Experimentally, CdGeP2 (I-42d) has a static permittivity of 12.02 (chalcopyrite).
Task: estimate the HSEsol result for cadmium germanium phosphide chalcopyrite.
Answer: static ε<sub>r</sub> 12.0

Experimentally, MnNb2O6 (Pbcn) has a volume of 11.73 Å³/atom (diffraction).
Q: What does HSEsol give for manganese niobate in Pbcn?
A: The cell volume per atom is 11.4 Å³/atom.